First-principles data

With HSE06, we obtain for chromium tetraphosphide (C2/c) a calculated energy band gap of 0.99 eV.
With PBE, we obtain for CsBiGeS4 (P21/c) a mean atomic volume of 30.8 Å3/atom. As measured, it has a volume of 28.72 Å³/atom (153 K, diffraction).